DFT results

Compound; Symmetry; System; Functional; Remark; Result; measured
CoPt₃GeSi₃; Pm; 5 GPa; r2SCAN; -; volume 14.1 Å³/atom; -
ScInCu₂O₄; P3̄m1; cell parameters taken from Cu₂InAlO₄; PBE; without LO-TO splitting; highest zone-center phonon 770 cm-1; -
RhCu2; P-3m1; -; PET-OMat-S (machine-learned potential); -; formation energy 0.04 eV/atom; -
W₂RbO₆; Fd3̄m; -; PET-OMAD-S (machine-learned potential); -; volume 15.3 Å³/atom; -
NiCoTe₂; P3̄m1; -; r2SCAN; -; volume 17.7 Å³/atom; -
Ni₂B; I4/mcm; -; PBE; -; volume 8.8 Å³/atom; volume 8.82 Å³/atom (diffraction)
stannite-type GaZn₂CuS₄; -; [001] axis strained uniaxially by +1.5%; PBEsol; -; volume 18.8 Å³/atom; unstrained GaZn2CuS4 (I-42m): volume 19.03 Å³/atom (299 K, diffraction)
ordered Mg₂Sn₀.₅Si₀.₅O₄; P3m1; [0001] axis strained uniaxially by +1%; rigid-ion Morse (force field); -; volume 11.7 Å³/atom; -
Ni₄YTb; F4̄3m; (001) biaxial strain, ε = +1%; PBEsol; -; magnetic moment 1.00 μB/atom; -
SbNbO₄; Pnna; -; PBEsol; -; highest zone-centre vibration of the computed cell 891.3 cm⁻¹; -
CuSbBr₄; P2/m; 2 GPa; LDA; -; volume 25.0 Å³/atom; -
Au₂CuAg; P4/mmm; cell parameters taken from AgCuZn₂; LDA; -; "density of states within about 0.2 eV of the Fermi level 0.271 states/eV per atom; mean Fermi velocity 11.84 10⁵ m/s"; -
HfMg₂GeO₆; R3; (0001) biaxial strain, ε = +1.5%; PBE; -; volume 11.1 Å³/atom; -
Mg₂AsI; R3m; (0001) biaxial strain, ε = -1.5%; PET-OMAD-S (machine-learned potential); -; lowest optical phonon at the zone centre (negative if imaginary) 38.42 cm⁻¹; -
ordered MoS₀.₅Se₁.₅; -; isolated sheet, both in-plane lattice constants changed by -0.8%; r2SCAN; doubtful; electron affinity 4.16 eV; -
Cs₂SiBrI₅; I4mm; -; MACE-MPA-0 (machine-learned potential); -; volume 43.9 Å³/atom; -
stage-2 lithiated graphite (LiC₁₂); -; under uniaxial strain of +2.4% in the [11̄00] direction, other dimensions fixed; GFN1-xTB (tight binding); -; "density of states within about 0.4 eV of the Fermi level 0.115 states/eV per atom; energy relative to the unstrained cell 14.95 meV/atom; uniaxial stress, positive in tension 22.79 GPa"; -
cubic perovskite CsCaF3; Pm-3m; +2% biaxial strain in the (001) plane; MACE-MPA-0+D3(BJ) (machine-learned potential); -; volume 19.5 Å³/atom; -
ordered Ta₀.₅Nb₀.₅O₂; Pmmm; [010] axis strained uniaxially by +2.4%; PBEsol; doubtful; energy relative to the unstrained cell 9.234 meV/atom; -
alpha-cristobalite SiO₂; P4₁2₁2; -; PBEsol; -; theoretical smallest direct gap 5.551 eV; SiO2 (P42/mnm): optical gap 8.75 eV (single crystal, 290 K, optical absorption threshold)
Bi₂Ca₂Ba; P3̄m1; -; LDA; -; theoretical smallest direct gap 1.327 eV; -
PbPt; P6₃/mmc; (101̄0) biaxial strain, ε = -1%; PBEsol; -; "density of states within about 0.2 eV of the Fermi level 0.468 states/eV per atom; mean Fermi velocity 8.211 10⁵ m/s; energy relative to the unstrained cell 2.501 meV/atom; mean in-plane stress, positive in tension -1.710 GPa"; -
WZ AlAs; -; (101̄0) biaxial strain, ε = +3.6%; PBE; -; volume 24.8 Å³/atom; unstrained AlAs (F-43m): volume 22.67 Å³/atom (diffraction)
Ta₂AlLaO₈; C2; -; PBE; -; electron effective mass 0.94 m_e; -